Simulation summary

Formula; Symmetry; Functional; Remark; Result; observed
barium nickel tetrafluoride (BaNiF4); Cmc2_1; BLYP; -; formation energy -2.95 eV per atom; -
C15 NbCr2; Fd-3m; revPBE+D3; -; magnetic moment 0.00 μB per atom; -
PbVO2(SeO3)F; Pbca; optB88-vdW; -; volume 14.6 Å³ per atom; volume 14.46 Å³/atom (293 K, diffraction)
YAg; Pm-3m; r²SCAN+D3; -; lattice constant a 3.601 Å; a = 3.619 Å (300 K)
gamma′-trinickel aluminide; -; revPBE+D3; -; bulk modulus 207 GPa; bulk modulus 179.3 GPa (L1_2)
Mn3B4; Immm; r²SCAN0; in its own antiferromagnetic order; magnetic moment 0.00 μB per atom; -
mullite-type PbAlO(BO3); -; r²SCAN+D3, Reuss's bound, as under hydrostatic pressure; -; bulk modulus 82 GPa; -
β-dipotassium sulfate; -; r²SCAN0; -; bulk modulus 35 GPa; -